First-principles data

## B2 TiRh
DFT-PBEsol results
remark: doubtful: the cell is unstable against strain in DFT
elastic constant C11: 157.4 GPa
elastic constant C12: 232.9 GPa
elastic constant C44: 64.70 GPa

## PdNi6Cu2Sn3 intermetallic (P-3m1)
PET-OMat-S (machine-learned potential) results
elastic constant C11: 239.0 GPa
elastic constant C12: 125.7 GPa
elastic constant C13: 91.28 GPa
elastic constant C33: 265.5 GPa
elastic constant C44: 24.53 GPa

## InBN2 (P3m1)
PET-OMAD-S (machine-learned potential) results
elastic constant C11: 89.07 GPa
elastic constant C12: 257.5 GPa
elastic constant C13: 109.5 GPa
elastic constant C33: 544.0 GPa
elastic constant C44: 61.80 GPa

## Ga2S3 (P-3m1), on the lattice of In2S3
DFT (LDA) results
remark: doubtful
elastic constant C11: 53.93 GPa
elastic constant C12: 51.35 GPa
elastic constant C13: -4.04 GPa
elastic constant C33: -4.80 GPa
elastic constant C44: 5.48 GPa

## MnRuO3 (manganese ruthenium oxide) (R3c)
CHGNet 0.3.0 (machine-learned potential) results
elastic constant C11: 149.6 GPa
elastic constant C12: 130.7 GPa
elastic constant C13: 123.8 GPa
elastic constant C33: 147.5 GPa
elastic constant C44: 7.00 GPa

## WCoAs (tungsten cobalt arsenide) (P4/nmm)
PET-OMat-S (machine-learned potential) results
elastic constant C11: 207.6 GPa
elastic constant C12: 252.2 GPa
elastic constant C13: 156.4 GPa
elastic constant C33: 353.8 GPa
elastic constant C44: 72.44 GPa

## 2H-copper scandium oxide (P6_3/mmc)
DFT-PBEsol results
remark: doubtful
elastic constant C11: 218.1 GPa
elastic constant C12: 72.45 GPa
elastic constant C13: 109.1 GPa
Poisson's ratio (Hill average): 0.359
longitudinal speed of sound in a polycrystal: 6.744 km/s

## Co2RuSi (cobalt ruthenium silicide) (Fm-3m), using the Co2FeSi cell parameters
PET-OMat-S (machine-learned potential) results
elastic constant C11: 166.3 GPa
elastic constant C12: 347.6 GPa
elastic constant C44: 64.41 GPa

## LiHgC12 (P6/mmm)
PET-MAD-S 1.6 (machine-learned potential) results
elastic constant C11: 544.4 GPa
elastic constant C12: 114.0 GPa
elastic constant C13: -11.88 GPa
elastic constant C33: 11.16 GPa
elastic constant C44: -2.65 GPa

## Pt3In intermetallic (Pm-3m), using the Cd3In cell parameters
SevenNet-0 (machine-learned potential) results
elastic constant C11: 11.71 GPa
elastic constant C12: -0.34 GPa
elastic constant C44: -15.05 GPa

## MoCrTe6 (Fm-3m)
PET-OMat-S (machine-learned potential) results
elastic constant C11: 65.59 GPa
elastic constant C12: 21.33 GPa
elastic constant C44: -25.94 GPa

## Na3SbTe4 (Pm-3m)
PET-OMat-S (machine-learned potential) results
elastic constant C11: 80.23 GPa
elastic constant C12: 2.65 GPa
elastic constant C44: -3.59 GPa

## TaWCP (P3m1)
PET-OMAD-S (machine-learned potential) results
elastic constant C11: 212.8 GPa
elastic constant C12: 229.6 GPa
elastic constant C13: 131.6 GPa
elastic constant C33: 272.7 GPa
elastic constant C44: 25.53 GPa

## CdPtBr6 (R-3m)
PET-MAD-S 1.6+D3(BJ) (machine-learned potential) results
elastic constant C11: 10.18 GPa
elastic constant C12: 6.21 GPa
elastic constant C13: 7.88 GPa
elastic constant C33: 47.77 GPa
elastic constant C44: 1.44 GPa

## InAuO (indium gold oxide) (P4/mmm)
MACE-MPA-0 (machine-learned potential) results
remark: doubtful: the cell is unstable against strain in DFT
elastic constant C11: 130.2 GPa
elastic constant C12: 114.6 GPa
elastic constant C13: 84.10 GPa
elastic constant C33: 132.2 GPa
elastic constant C44: 1.02 GPa

## Ba3CaP2O (P4/mmm)
PET-OMat-S (machine-learned potential) results
elastic constant C11: 43.67 GPa
elastic constant C12: 15.78 GPa
elastic constant C13: 19.15 GPa
elastic constant C33: 104.7 GPa
elastic constant C44: -18.42 GPa

## RuMo intermetallic (Pm-3m)
DFT-PBE results
remark: doubtful: the cell is unstable against strain in DFT
elastic constant C11: 65.69 GPa
elastic constant C12: 357.3 GPa
elastic constant C44: 80.02 GPa

## MgAgHgSn intermetallic (F-43m)
PET-OMAD-S (machine-learned potential) results
elastic constant C11: 48.22 GPa
elastic constant C12: 69.92 GPa
elastic constant C44: 2.78 GPa

## titanium(IV) oxide (Fm-3m), using the ZrO2 cell parameters
DFT-PBE results
elastic constant C11: 377.1 GPa
elastic constant C12: -17.41 GPa
elastic constant C44: -4.50 GPa

## NbW3 (Pm-3m)
PET-OMat-S (machine-learned potential) results
remark: doubtful: the cell is unstable against strain in DFT
elastic constant C11: 34.43 GPa
elastic constant C12: 349.9 GPa
elastic constant C44: -78.75 GPa

## bcc Fe (Im-3m)
DFT (LDA) results
elastic constant C11: 367.5 GPa
elastic constant C12: 204.2 GPa
elastic constant C44: 150.5 GPa
Poisson's ratio (Hill average): 0.302
longitudinal speed of sound in a polycrystal: 6.849 km/s
transverse speed of sound in a polycrystal: 3.646 km/s
experiment: C11 = 237 GPa (bcc, 250 K), C12 = 136 GPa (bcc, single crystal, 298 K), C44 = 117 GPa (bcc), Poisson's ratio = 0.29 (polycrystal, 295 K), longitudinal speed of sound = 5950 m/s (298 K, electrolytic iron), transverse speed of sound = 3.22 km/s (soft iron)

## Sr2SmIn intermetallic (Fm-3m)
PET-OMat-S (machine-learned potential) results
elastic constant C11: 14.31 GPa
elastic constant C12: 24.69 GPa
elastic constant C44: 20.04 GPa

## LuScO2Cl2 (P4mm)
PBE+D3(BJ) results
remark: doubtful: the cell is unstable against strain in DFT
elastic constant C11: 181.6 GPa
elastic constant C12: 53.40 GPa
elastic constant C13: 34.20 GPa
elastic constant C33: 19.91 GPa
elastic constant C44: -21.96 GPa

## lanthanum lutetium oxide (P3m1)
DFT-PBE results
remark: doubtful: the cell is unstable against strain in DFT
elastic constant C11: 205.4 GPa
elastic constant C12: 141.2 GPa
elastic constant C13: 77.26 GPa
elastic constant C33: 141.6 GPa
elastic constant C44: 62.26 GPa